Simulation summary

Crystal, Symmetry, System, lab value, Method, Remark, Result
RbNa2TaP8, P4/nnc, -, -, r2SCAN+rVV10, -, formation energy -0.39 eV per atom
OsIr2, P-3m1, -, -, r2SCAN+rVV10, -, formation energy 0.01 eV per atom
monoclinic ReCu2Cl6, "P21/c, #14", -, -, r2SCAN+rVV10, -, formation energy -0.77 eV per atom
tetragonal In2LiAsTe2, "P-4m2, #115", -, -, r2SCAN+rVV10, -, shear modulus 15 GPa; Young's modulus 41 GPa
orthorhombic Y5N3Te3, "Cmcm, #63", -, -, r2SCAN, -, shear modulus 18 GPa; Young's modulus 44 GPa
monoclinic Fe3Mn2Sb4, "C2/m, #12", -, -, r2SCAN, -, formation energy -0.02 eV per atom
orthorhombic CdHgTeSe, "I212121, #24", -, -, r2SCAN+rVV10, -, volume 31.6 Å³ per atom
Sn7Te8, P4/mmm, (101) surface, -, r2SCAN+rVV10, -, surface energy 0.36 J/m²
low quartz (SiO2), -, -, "SiO2 (P42/mnm): optical gap 8.75 eV (single crystal, 290 K, optical absorption threshold)", evGW0 from r2SCAN, -, least direct gap by evGW0 10.46 eV
hexagonal CoNbSi, "P-62m, #189", -, -, r2SCAN, -, largest atomic moment 0.96 μB; magnetisation 0.00 T; size of the spin polarisation at Fermi level 0.00 %; lead of parallel spins over the best other order -18 meV per magnetic atom
trigonal TiB2, "P-3m1, #164", -, TiB2 (P6/mmm): volume 8.55 Å³/atom (diffraction), r2SCAN, -, volume 9.3 Å³ per atom
MgTlF3 fluoroperovskite, -, -, -, r2SCAN, -, formation energy -3.07 eV per atom
Ag2SiTe3, Cc, -, -, HSE06, -, net magnetic moment 0.00 μB per atom
tetragonal Al2Fe4TaTi, "P4/mmm, #123", -, -, r2SCAN, -, shear modulus 130 GPa; Young's modulus 326 GPa
monoclinic Ge2TeSe, "C2/m, #12", -, -, r2SCAN+rVV10, -, net magnetic moment 0.00 μB per atom
K2HgSe2, C2/m, -, -, r2SCAN+rVV10, -, shear modulus 5 GPa; Young's modulus 15 GPa
rhombohedral Mo7Bi8Se14S12, "R3, #146", -, -, G0W0 with spin-orbit coupling, -, calculated band gap 0.27 eV
rhombohedral Ir2Os2Mo, "R-3m, #166", -, -, LDA, -, volume 14.0 Å³ per atom
hexagonal Ru3Ni2La(20-21) surface, "P6/mmm, #191", -, -, r2SCAN, -, work function 3.74 eV
Ca3Sn2O7, Cmc21, -, -, r2SCAN+rVV10, -, net magnetic moment 0.00 μB per atom
Cd3BeTe4, I-42m, -, -, HSE06 with spin-orbit coupling, -, calculated band gap 1.76 eV
alpha-LaB3O6, -, -, -, HSE06, -, calculated least direct gap 7.41 eV; calculated band gap with spin-orbit coupling 7.41 eV
hexagonal Al2Ca2Ge2Te, "P63mc, #186", -, -, r2SCAN, -, density 3.93 g/cm³; energy above competing phases 55 meV/atom; cohesive energy 3.89 eV/atom
hexagonal Ni3N(11-21) surface, "P6322, #182", -, -, r2SCAN, "on (11−21), with the saddle 1.05 eV below the gas", barrier to splitting gaseous H2S in r2SCAN 0.00 eV